Simulation summary

We ran DFT (r2SCAN) on Sc2Ru3Sn in Cmmm and found that its formation energy is -0.5 eV/atom.
We ran PBEsol+D3(BJ) on Cu2HgSnTe4 in I-42m ([110]–[001] shear strain: +1.5%) and found that its computed band gap is 0.0 eV.
When AlInGaBSb2As2 in Pm is calculated with LAK (remark: doubtful: it includes the strain energy of another functional's geometry), the formation energy is -0.1 eV/atom.
When TaMoW2 in P2/m is calculated with SevenNet-0 (machine-learned potential) (remark: without LO-TO splitting), the highest zone-center phonon frequency is 184 cm-1.
When Cs3La3Te2S4 in P1 is calculated with DFT (r2SCAN), the mean electronic relative permittivity is 4.717 and the long-wavelength refractive index (mean over directions) is 2.172.
We ran DFT (PBEsol) on CoAg2Cu in P4/mmm and found that its lowest optical phonon at the zone centre (negative if imaginary) is 92.36 cm⁻¹.
We ran PET-MAD-S 1.6 (machine-learned potential) on NaAgF2 in P63/mmc and found that its bulk modulus is 59 GPa.
We ran BEEF-vdW on Fe3Ge in Fm-3m (+1.2% [111] uniaxial strain) and found that its volume is 12 Å³/atom. Experiment gives unstrained Fe3Ge (P63/mmc) a volume of 12.21 Å³/atom (diffraction).
When La2PTe in R-3m (keeping the La2AsTe lattice) is calculated with hybrid DFT (HSE06) (remark: without LO-TO splitting), the highest zone-center phonon frequency is 241 cm-1.
We ran DFT (PBEsol) on RbSrCaO6I in R3 (at 2.5 GPa) and found that its static dielectric constant is 9.
When SnSi5 in P3m1 is calculated with mBEEF, the formation energy is 0.1 eV/atom.
We ran DFT (PBEsol) on γ-copper(I) iodide in F-43m (at 1 GPa) (remark: without LO-TO splitting) and found that its highest zone-center phonon frequency is 153 cm-1. Measurements on CuI (zinc blende (gamma), F-43m) at ambient pressure find a highest zone-centre phonon of 133.3 cm⁻¹ (single crystal, 10 K, first-order Raman scattering).